Calculated properties

[HSE06] Ni1 Ru3 Y4(100) slab (space group I4/mmm, No. 139), t_film = 7.1 Å: vacuum work function = 3.73 eV
[r²SCAN] IrSi (space group P21/c), (100) surface, 12.6 Å film: vacuum work function = 5.07 eV [experiment: IrSi (Pnma): work function 5.08 eV (photoemission in UHV)]